Within HSE06, rhombohedral BaPa2O6 (space group R32, no. 155) is found to have a calculated Eg (direct) of 4.97 eV.
Within r²SCAN+rVV10, LiFeN (space group Pnma) is found to have a magnetic moment per atom of 0.0 Bohr magnetons per atom.
Within PBEsol+DMFT at 600 K with a fixed double counting, orthorhombic CoPtO4 (space group Pmn21, no. 31) (double counting: fixed, kelvin: 600) is found to have a magnetic-ion contribution to the states at the poorer edge of the DMFT gap (0 if there is no gap or a wide band sets it) of 0.0 %.
spinel cobalt ferrite (space group Fd-3m, no. 227) (transition: Curie) was studied in r²SCAN+U fit to orders, where its Curie temperature TC in the mean-field approximation (energy-mapping method) equals 379 K, its Curie-Weiss temperature from energy mapping equals -306 K, its spin-wave bandwidth (total-energy mapping method) equals 92 meV and its spin-wave stiffness D from energy mapping equals 115 meV Å². In the lab, it shows a Curie-Weiss temperature of 812 K (inverse spinel).
Within PBEsol+DMFT at 600 K, orthorhombic FeTaV2O8 (space group Imm2, no. 44) (double counting: following, kelvin: 600) is found to have a relative spectral weight of the magnetic ions at the poorer edge of that gap of 43 %.
tetragonal CaSc2ZrN4 (space group I4/mmm, no. 139) was studied in HSE06, where its calculated band gap Eg equals 0.8 eV.
rhombohedral tin thiohypodiphosphate (space group R-3, no. 148) was studied in r²SCAN+rVV10, where its gravimetric O2 uptake in the first step equals 7.6 %.
orthorhombic nickel arsenic sulfide (space group P21212, no. 18) was studied in a learned potential, on a structure that the potential relaxed and DFT didn't, where its volume of the MLFF-optimized structure without DFT optimization equals 16.93 Å3/atom, its MLIP formation energy (MLIP-relaxed structure, no DFT relaxation) equals -0.336 eV per atom and its ΔE_MLIP vs. competing phases (MLIP-relaxed, not DFT-relaxed) equals 95 meV per atom. Experimentally, NiAsS (P213) has a volume of 15.28 Å³/atom (diffraction).
Within HSE06, tetragonal BaOs2P2 (space group I4/mmm, no. 139) is found to have a calculated band gap Eg of 0.0 eV.
tetragonal YCuAsP (space group P4/nmm, no. 129) was studied in r²SCAN, where its average volume per atom equals 18 Å3/atom.
Within r²SCAN, orthorhombic BaMn2Ni2As3 (space group Cmc21, no. 36) is found to have a magnetic moment per atom of 0.9 Bohr magnetons per atom.
Within r²SCAN, rhombohedral NaCd4P3 (space group R-3m, no. 166) is found to have a D_calc of 5.15 g/cm³, a ΔE vs. competing phases of -5 meV per atom and a cohesive energy Ec of 2.21 eV per atom.